{"formula": "Pd2ZrGa", "sg": "Fm-3m", "xc": "OFR2", "unit cell dimension a [Å]": 6.384, "experiment": "a = 6.375 Å (polycrystal, powder XRD)"}
{"formula": "CsCeCdSe3", "sg": "Cmcm", "xc": "vdW-DF2", "unit cell dimension a [Å]": 4.561, "b-axis lattice constant [Å]": 16.251, "c lattice constant [Å]": 11.833, "experiment": "a = 4.388, b = 15.758, c = 11.424 Å (153 K, diffraction, on the paper's own axes)"}
{"formula": "siderite (FeCO3)", "sg": "R-3c", "xc": "vdW-DF3-opt2", "heat of formation [eV atom⁻¹]": -1.30, "experiment": "formation enthalpy = -747.68 kJ/mol (siderite, 298 K)"}
{"formula": "CuFeSe2", "sg": "P-42m", "xc": "vdW-DF-cx", "remark": "in its own antiferromagnetic order", "magnetic moment per atom [μB/atom]": 0.00}
{"formula": "LiMgVO4", "sg": "Cmcm", "xc": "revPBE+D3", "heat of formation [eV atom⁻¹]": -2.48}
{"formula": "orthorhombic CuGeO3", "xc": "r2SCAN+rVV10", "spin moment of copper [μB]": 0.69}
{"formula": "Eu2O2(SO4)", "sg": "C2/c", "xc": "AM05", "volume per atom [Å3/atom]": 12.4, "experiment": "volume = 12.36 Å³/atom (diffraction)"}
{"formula": "scheelite-type BaMoO4", "xc": "AM05", "elastic stiffness coefficient c33 [GPa]": 78.8, "elastic stiffness coefficient c44 [GPa]": 25.6, "elastic stiffness coefficient c66 [GPa]": 29.7}
{"formula": "C15 NbCr2", "sg": "Fd-3m", "xc": "B3LYP", "volume per atom [Å3/atom]": 13.9, "experiment": "volume = 14.13 Å³/atom (diffraction)"}
{"formula": "InPS4", "sg": "I-4", "case": "single point on the r2SCAN geometry", "xc": "G0W0@r2SCAN, plus r2SCAN's shift by spin-orbit coupling", "calculated Eg (direct) [eV]": 4.13, "experiment": "band gap = 3.44 eV"}
{"formula": "bromellite (BeO)", "xc": "BLYP", "remark": "the highest of several in any direction", "zone-center LO phonon frequency [cm⁻¹]": 1061, "experiment": "zone-centre LO phonon = 1085 cm⁻¹ (wurtzite, single crystal, A1)"}
{"formula": "Cr2(SO4)3", "sg": "R-3", "xc": "revPBE+D3", "remark": "D3 may have made this false", "volume per atom [Å3/atom]": 12.8, "experiment": "volume = 12.30 Å³/atom (diffraction)"}